When Cu15Au4Ga (#123) is calculated with r²SCAN, the volume is 12.8 Å³/atom.

We ran HSE06 on zinc-blende gallium phosphide and found that its calculated least direct gap is 2.87 eV and its calculated band gap with spin-orbit coupling is 2.22 eV. Measurements on it find a smallest direct gap of 2.78 eV (zincblende, 300 K) and a band gap of 2.2 eV (surface-barrier photoresponse).

When GeSi2O6 (#5) is calculated with r²SCAN, the net moment is 0.00 μB/atom.

We ran the study of a defect in HSE06 (with r²SCAN+rVV10's lattice and size correction) on Cl on S's site in BS2 (P21/c) and found that its defect's acceptor level by HSE06, above the valence-band top is 1.91 eV and its defect's deepest level by HSE06, from the nearer band edge is 1.37 eV.